Computed values

rock-salt tin monoarsenide (Fm-3m)
functional: AM05
B0: 72 GPa

B1 aluminium nitride
functional: CHGNet 0.3.0 (machine-learned potential)
B0: 216 GPa
expt.: bulk modulus = 295 GPa (powder, diamond anvil cell equation of state)

zinc-blende carborundum
functional: LAK
B0: 220 GPa
expt.: bulk modulus = 228 GPa (zinc-blende (B3, 3C), powder, 300 K, in situ synchrotron XRD)

Al2GaP3 (Imm2)
functional: DFT (PBEsol)
B0: 86 GPa

MoN3Zr2 (P-3m1)
functional: SevenNet-0 (machine-learned potential)
B0: 266 GPa

AlBN2 (R3m)
functional: DFT-LDA
B0: 264 GPa

Cu2GaAlO4 (P-3m1), on the lattice of Cu2InAlO4
functional: DFT (PBE)
B0: 93 GPa

InGaP2 (P3m1)
functional: PET-MAD-S 1.6 (machine-learned potential)
B0: 71 GPa

rubidium copper trifluoride (Pm-3m)
functional: PET-OMat-S (machine-learned potential)
B0: 69 GPa

Cd3PtSe3Te (P4/mmm)
functional: PET-MAD-S 1.6 (machine-learned potential)
B0: 74 GPa

caesium fluoride (P6_3/mmc)
functional: PBE+SOC
B0: 19 GPa
expt.: CsF (Fm-3m): bulk modulus = 25 GPa (295 K, average of room-temperature measurements in Landolt-Börnstein)

Cd5Se5TeZn (Cm)
functional: PET-MAD-S 1.6 (machine-learned potential)
B0: 47 GPa

wurtzite GaAs (P63mc)
functional: GFN1-xTB (tight binding)
B0: 56 GPa
expt.: GaAs (zincblende, F-43m): bulk modulus = 75.5 GPa (300 K)

Rh2As (Fm-3m)
functional: MACE-MPA-0 (machine-learned potential)
B0: 205 GPa

tetragonal tungsten silicide (I4/mmm)
functional: PET-OMat-S (machine-learned potential)
B0: 216 GPa
expt.: bulk modulus = 222 GPa

ordered Al0.75Ga0.25P (P-43m)
functional: PET-OMAD-S (machine-learned potential)
B0: 82 GPa